Calculated properties

GdS2 (gadolinium disulfide) in #14 | r2SCAN | B0 83 GPa
NiAs-type PtSb | r2SCAN | B0 137 GPa
CrSiB in #63, without spin polarization | r2SCAN | B0 257 GPa
AlTc3 in #123 | r2SCAN | B0 258 GPa
Ta3Ni4Ru2Ga3 in I4/mmm | r2SCAN | B0 226 GPa
Hg3Au2S4 in Pban | r2SCAN+rVV10 | B0 31 GPa
InWO4 in P-1 | r2SCAN | B0 186 GPa
Cr3BC in #63 | PBE | B0 292 GPa
EuB2O4 (europium(II) metaborate) in #15 | r2SCAN | B0 76 GPa
Be2RbCN3 in #51 | r2SCAN+rVV10 | B0 80 GPa
Au2ZrMg in #225 | r2SCAN | B0 127 GPa
Hf2LaTlS6 in #26 | r2SCAN+rVV10 | B0 80 GPa
AlGd2Si2 in #71 | r2SCAN | B0 88 GPa
Li2CO3 in C2/m | r2SCAN+rVV10 | B0 43 GPa [observed: Li2CO3 (C2/c): bulk modulus 31.5 GPa (powder, high-pressure neutron diffraction)]
Sn2CsBr5 in #140 | r2SCAN+rVV10 | B0 14 GPa
VScGdB6 in #51 | PBE | B0 199 GPa
TlAuS2 in P21/c | r2SCAN+rVV10 | B0 31 GPa
Ni6Zn2B in P-3m1 | r2SCAN | B0 192 GPa
RbTi3PbBi4 in P6/mmm | r2SCAN | B0 25 GPa
δ-triphosphorus pentanitride | r2SCAN | B0 317 GPa [observed: P3N5 (Imm2): bulk modulus 130.3 GPa (powder, high-pressure XRD)]
NaRuSb in P4/nmm, no spin | r2SCAN | B0 49 GPa
Ti2CN in #141 | r2SCAN | B0 281 GPa
TlAgS in P4/nmm | r2SCAN+rVV10 | B0 40 GPa
WB3P5 in #156 | r2SCAN | B0 165 GPa